Rb substituting for K in alpha-KHF2 in I4/mcm (1 in 8) was studied in DFT-r2SCAN, where its substitution energy equals 0.10 eV.

TiSiO4 in Pmc21 was studied in DFT-HSE06, where its theoretical smallest direct gap equals 5.468 eV.

Within PET-MAD-S 1.6 (machine-learned potential), a sheet of TaNbWSe4S2 in Cm (1 layer) (remark: doubtful: it includes the strain energy of another functional's geometry) is found to have an energy of formation of -0.93 eV per atom.

Lu2SO2 in Ima2 was studied in rVV10 (remark: doubtful: it includes the strain energy of another functional's geometry), where its energy of mixing from Lu2S3 and Lu2O3 in the R-3c structure equals 46.92 meV/atom.

In experiments on GaSe (phase not stated), the electron affinity is 3.35 eV. A 2D form of γ-gallium(II) selenide in R3m (1L nanosheet) was studied in rSCAN, where its electron affinity equals 3.56 eV.

A 2D form of Hf2ZrS3Se3 was studied in DFT-r2SCAN, where its electron affinity equals 5.06 eV.

In experiments on bulk Cd0.5Zn0.5Se (alloy, F-43m), the band gap is 2.1 eV (experimental value quoted from Adachi's 2009 compilation). an ordered Cd0.5Zn0.5Se(010) slab in Cm (thickness t = 6.2 Å) was studied in PBE0@PBE, where its theoretical smallest direct gap equals 3.525 eV.

Within PBE+D3(BJ), a 2D form of titanium(IV) sulfide in P-3m1 (number of layers: 5) is found to have a mean distance to the nearest neighbour of 2.412 Å, a height between the outermost atoms of 25.16 Å and a mean spacing of the layers of 5.570 Å.

In the lab, bulk LiCl (NaCl structure, Fm-3m) shows a band gap of 9.5 eV (approximate value). Within DFT-HSE06, the (001) surface of rock-salt LiCl in Fm-3m (10.3 Å film) is found to have a theoretical band gap of 7.04 eV.

V_Ge^{0} in GeSi2O6 in C2 (36-atom supercell) was studied in DFT-PBEsol, where its mean outward shift of the defect site's first shell of neighbours equals -0.169 Å and its largest shift of a host atom equals 0.313 Å.

Within DFT-PBE, Ge3Sn5 in Cm is found to have an energy of formation of 0.12 eV per atom.

Within PET-OMat-S+D3(BJ) (machine-learned potential), CuPt-ordered In0.5Ga0.5Sb in R3m is found to have an energy of formation of -0.04 eV per atom.

Zr_Hf^{0} in ordered Hf0.5Zr0.5O2 in I41/a (24-atom supercell) was studied in vdW-DF-cx, where its theoretical widest gap near the Fermi level equals 4.237 eV and its theoretical gap between filled and empty levels equals 4.237 eV.

A 2D form of ordered HfTe0.5Se1.5 in P-3m1 (number of layers: 2) was studied in DFT (LDA) (remark: doubtful), where its density of states within about 0.2 eV of the Fermi level equals 0.119 states/eV per atom.

a Hf2CN(10-10) slab in R-3m (thickness t = 5.5 Å) was studied in DFT-PBEsol (remark: doubtful: it includes the strain energy of another functional's geometry), where its surface energy equals 3.90 J/m².

Within DFT-PBEsol, an orthorhombic cesium lead tribromide(010) slab in Pnma (thickness t = 6.8 Å) is found to have a theoretical smallest direct gap of 3.416 eV.

Measurements on bulk GaSb (zinc blende, F-43m) find a band gap of 0.72 eV (300 K, optical absorption). a zincblende gallium antimonide(110) slab (thickness t = 13.2 Å) was studied in PW91, where its theoretical smallest direct gap equals 0.565 eV.

Within SevenNet-0 (machine-learned potential), Ag3NO4 in P-43n is found to have an energy of formation of 0.00 eV per atom.

Within BLYP, a Ca2PtZn(010) slab in Amm2 (thickness t = 6.3 Å) is found to have a surface energy of 0.82 J/m².

A sheet of W4Te5Se3 was studied in Stillinger-Weber (force field) (remark: doubtful: the cell and its end members may not have kept one structure), where its energy of mixing from WTe2 and WSe2 as such sheets equals 26.63 meV/atom.

Measurements on MgBr2 (P-3m1) find a band gap of 8.2 eV. Within PBE+D3(BJ), CdI2-type magnesium bromide is found to have a theoretical smallest direct gap of 4.384 eV.

LiCuH2 in I-42d was studied in DFT-HSE06, where its theoretical smallest direct gap equals 3.759 eV.

a β-iron tetraphosphide(001) slab (thickness t = 19.2 Å) was studied in DFT-PBEsol (remark: doubtful), where its surface energy equals 1.00 J/m².

A 2D form of MoSSe in Cm (1L nanosheet) was studied in HSE06@PBE, where its ionization potential equals 5.70 eV.